{"compound": "orthorhombic Pb2HfTiS6", "space_group": "Pmm2, orthorhombic", "method": "PET-OMat-S (machine-learned potential)", "mean atomic volume [Å³/atom]": 26}
{"compound": "rhombohedral Y2InGaO6", "space_group": "R3, rhombohedral", "method": "PBEsol", "mean atomic volume [Å³/atom]": 13}
{"compound": "Si", "observed": "volume = 20.02 Å³/atom (diffraction)", "method": "PBEsol", "mean atomic volume [Å³/atom]": 20}
{"compound": "trigonal MgZn3O4", "space_group": "P3m1, trigonal", "system": "-0.5% (10-10) biaxial strain", "method": "rigid-ion Morse (force field)", "mean atomic volume [Å³/atom]": 12}
{"compound": "trigonal Ni2Ga3", "space_group": "P-3m1, trigonal", "observed": "volume = 13.89 Å³/atom (diffraction)", "method": "revPBE", "mean atomic volume [Å³/atom]": 15}
{"compound": "monoclinic BiSbO4", "space_group": "P21/c, monoclinic", "system": "-3% (001) biaxial strain", "observed": "unstrained BiSbO4 (C2/c): volume = 12.86 Å³/atom (293 K, diffraction)", "method": "PBEsol", "mean atomic volume [Å³/atom]": 14}
{"compound": "monoclinic Zn2GeSiN4", "space_group": "Pc, monoclinic", "system": "-1.5% strain applied along the [001] axis", "method": "PBE", "mean atomic volume [Å³/atom]": 11}
{"compound": "tetragonal AgAu2N", "space_group": "P4/mmm, tetragonal", "system": "-0.5% (001) biaxial strain", "method": "PBE", "mean atomic volume [Å³/atom]": 20}
{"compound": "rhombohedral GeSe", "space_group": "R3m", "observed": "GeSe (Pnma): volume = 22.91 Å³/atom (diffraction)", "method": "PBE", "mean atomic volume [Å³/atom]": 24}
{"compound": "Ni5Au7AgSb3", "space_group": "Amm2", "method": "MACE-MPA-0 (machine-learned potential)", "mean atomic volume [Å³/atom]": 17}
{"compound": "rhombohedral MgO", "space_group": "R-3m, rhombohedral", "system": "+1% (0001) biaxial strain", "observed": "unstrained MgO (Fm-3m): volume = 9.34 Å³/atom (300 K, diffraction)", "method": "PET-MAD-S 1.6 (machine-learned potential)", "mean atomic volume [Å³/atom]": 10}
{"compound": "TiN", "system": "-1.5% (001) biaxial strain", "observed": "unstrained TiN (Fm-3m): volume = 9.51 Å³/atom (diffraction)", "method": "revPBE", "mean atomic volume [Å³/atom]": 10}